{"formula": "Sn₂As₂Se₅", "sg": "P3̄m1", "case": "P3̄m1 configuration, 0% heteroatomic pairs", "xc": "GGA-PBEsol", "remark": "doubtful: it includes the strain energy of another functional's geometry", "energy relative to the P3̄m1 ordering with 29% unlike pairs [meV atom⁻¹]": 34.72}
{"formula": "Gd₃Se₂F₄", "sg": "I4/mmm", "xc": "HSE06 hybrid DFT", "remark": "doubtful: it includes the strain energy of another functional's geometry", "formation energy per atom [eV atom⁻¹]": -3.2}
{"formula": "Ta₂SrK₂O₇", "sg": "I4/mmm", "case": "uniaxial [110] strain of -3%", "xc": "rev-vdW-DF2", "computed bandgap energy [eV]": 2.1, "lab value": "Ta2SrK2O7 (I4/mmm): optical gap 3.8 eV (roughly, at an unstated temperature, by diffuse reflectance, on a powder)"}
{"formula": "GaZnHf₄N₂", "sg": "P6̄m2", "xc": "mBEEF", "formation energy per atom [eV atom⁻¹]": -1.1}
{"formula": "CoNiP", "sg": "P4/nmm", "case": "-3% biaxial strain in the (100) plane", "xc": "MACE-MPA-0 (machine-learned potential)", "atomic volume [Å^3/atom]": 11}
{"formula": "AuCuK₂C₄", "sg": "P4/mmm", "xc": "DFT-LDA", "remark": "without LO-TO splitting", "highest-frequency Γ mode without LO–TO splitting [cm^-1]": 2012}
{"formula": "BiZr₆Ti", "sg": "P3", "xc": "r2SCAN+D3(BJ)-ATM", "mean density of states in a window of roughly ±0.4 eV centred on EF [states/eV per atom]": 1.324, "configurational energy (Pm3̄ ordering taken as zero) [meV atom⁻¹]": -5.642}
{"formula": "AlIrZrBe", "sg": "F4̄3m", "xc": "mTASK", "computed bandgap energy [eV]": 0.7}
{"formula": "Ni₃Pt₄CoSi₄", "sg": "Pm", "xc": "r2SCAN meta-GGA", "length of lattice vector a [Å]": 5.881, "lattice constant b [Å]": 3.678, "unit cell dimension c [Å]": 7.029, "density [g/cm^3]": 12.32, "mean nearest-neighbor separation [Å]": 2.306, "angle between the a and c axes of the conventional cell [degrees]": 91.98}
{"formula": "PdCo₄", "sg": "I4/mmm", "xc": "GGA-PBEsol", "formation energy per atom [eV atom⁻¹]": 0.1}
{"formula": "Ag₂MgSiTeSe₃", "sg": "Cm", "xc": "PET-OMat-S (machine-learned potential)", "formation energy per atom [eV atom⁻¹]": -0.4}
{"formula": "γ-GeTe", "xc": "r2SCAN+rVV10", "length of lattice vector a [Å]": 12.01, "lattice constant b [Å]": 4.185, "unit cell dimension c [Å]": 4.279, "density [g/cm^3]": 6.184, "mean nearest-neighbor separation [Å]": 2.843, "smallest first-neighbour distance of germanium [Å]": 2.843, "lab value": "GeTe (R3m): density 6.14 g/cm³"}
{"formula": "ZnSnGePAs", "sg": "P1", "case": "-1% biaxial strain in the (001) plane", "xc": "revTPSS", "mean density of states in a window of roughly ±0.2 eV centred on EF [states/eV per atom]": 0.046}
{"formula": "PdSi₂", "sg": "Fm3̄m", "xc": "HSE03", "remark": "doubtful: it includes the strain energy of another functional's geometry", "E − E(C2/m) [meV atom⁻¹]": -4.74}
{"formula": "TiNi5", "sg": "Cmmm", "xc": "MEAM (force field)", "atomic volume [Å^3/atom]": 12}
{"formula": "WMnB", "sg": "P4/mbm", "xc": "HISS", "remark": "doubtful", "atomic volume [Å^3/atom]": 12}